Calculated properties

WMoS4 (Cm) / DFT-LDA / calculated band gap 0.9 eV [expt.: WMoS4 (alloy, P63/mmc): band gap = 1.4 eV (photoluminescence at ambient conditions)]
Al3GaN5Sc (#44) / GGA-PBEsol / bulk modulus 185 GPa
GeScZn2 (#123) / r2SCAN meta-GGA / resistivity at 300 K 10 μΩ cm
Y2C electride (R-3m), -0.8% biaxial strain in the (0001) plane / r2SCAN meta-GGA / density of states within about 0.2 eV of the Fermi level 0.767 states/eV per atom / mean Fermi velocity 2.377 10⁵ m/s / energy relative to the unstrained cell 1.839 meV/atom / mean in-plane stress, positive in tension -1.581 GPa
CdCu2SnTe4 (#121), +1.6% uniaxial strain along [001] / GGA-PBEsol / energy relative to the unstrained cell 0.840 meV/atom / uniaxial stress, positive in tension 0.583 GPa
CdZn4SeTe4 (R3m) / PET-OMAD-S+D3(BJ) (machine-learned potential) / bulk modulus 53 GPa
AlGeLa2 (#5) / HSE03 / volume 28 Å³ per atom
VW (#164), 3 + 3 superlattice / HSE12s+SOC / density of states within about 0.4 eV of the Fermi level 0.777 states/eV per atom
TlCdF2Cl (P4mm) / HSEsol / calculated band gap 3.4 eV
cesium cadmium chloride (#194) / r2SCAN+SOC / calculated band gap 4.4 eV [expt.: CsCdCl3 (hexagonal perovskite, P63/mmc): optical gap = 5.13 eV (nanostructure, diffuse reflectance UV-vis)]
AgCuLa2 (#225) / HSE06 hybrid DFT / volume 27 Å³ per atom
Co4Pd5 (#139) / GGA-PBEsol / volume 13 Å³ per atom
Al4PdSi (#123) / SCAN+rVV10 / density of states within about 0.2 eV of the Fermi level 0.302 states/eV per atom
Br3ClPt (#9) / B1WC / calculated smallest direct gap 2.171 eV
BaMg2P2 (Fddd) / GGA-PBEsol / shear modulus (Hill average) 18.68 GPa / Young's modulus (Hill average) 50.15 GPa / Poisson's ratio (Hill average) 0.342 / longitudinal speed of sound in a polycrystal 4.852 km/s / transverse speed of sound in a polycrystal 2.376 km/s
Be2Br5ClRb2 (#8) / DD-RSH-CAM / calculated band gap 7.5 eV
Mg2SiTe4 (I-42m) / HSE06 hybrid DFT / calculated smallest direct gap 2.744 eV
strontium metasilicate (#19), on the lattice of BaSiO3 / HSE06 hybrid DFT / calculated band gap 6.0 eV
Ag2CaMg2 (#139), +1% biaxial strain in the (100) plane / GGA-PBEsol (remark: doubtful: the k-mesh, or the interpolation on it, may be too coarse; without LO-TO splitting) / top optical phonon 281 cm⁻¹
Al3AsP2 (#44) / r2SCAN meta-GGA (remark: doubtful) / mean electron mass 0.32 electron masses
zinc tantalate (#136), -1.5% uniaxial strain along [001] / GGA-PBEsol / static permittivity 38 [expt.: unstrained ZnTa2O6 (Pbcn): static permittivity = 37.6 (ceramic, microwave frequency)]
strontium orthoplumbate (#64) / SevenNet-0 (machine-learned potential) / energy of formation -2.1 eV per atom [expt.: Sr2PbO4 (Pbam): formation enthalpy = -1565 kJ/mol, or -2.317 eV/atom (powder, 298.15 K, isoperibol solution calorimetry in 6M HCl)]
LaNaPbSeTe2 (#63) / MACE-MPA-0 (machine-learned potential) / energy of formation -1.0 eV per atom
BiNa2O6Ta (#146), -0.8% biaxial strain in the (0001) plane / PET-OMat-S (machine-learned potential) / energy relative to the unstrained cell 0.948 meV/atom / mean in-plane stress, positive in tension -1.500 GPa
2H-niobium disulfide / rVV10 / lowest optical phonon at the zone centre (negative if imaginary) 32.38 cm⁻¹
InNSc2 (#166) / r2SCAN meta-GGA / energy of formation -1.3 eV per atom
wurtzite cadmium telluride (#186), +0.5% uniaxial strain along [0001] / HSE06 hybrid DFT / calculated smallest direct gap 1.519 eV / energy relative to the unstrained cell 0.151 meV/atom / uniaxial stress, positive in tension 0.271 GPa [expt.: CdTe (P63mc): band gap = 1.47 eV (film, UV-Vis absorption)]
ZrTe4 (P4/mcc) / GGA-PBEsol / bulk modulus 31 GPa
AlSnTe3 (#162), -1% biaxial strain in the (0001) plane / r2SCAN+rVV10 / strain normal to the (0001) plane 0.557 %
AuBO2 (#122) / r2SCAN meta-GGA / density of states within about 0.2 eV of the Fermi level 0.348 states/eV per atom
half-Heusler AsIrTi / HSE06 hybrid DFT / calculated band gap 1.6 eV
BiIn4Ni (#123) / HSE06 hybrid DFT / density of states within about 0.4 eV of the Fermi level 0.398 states/eV per atom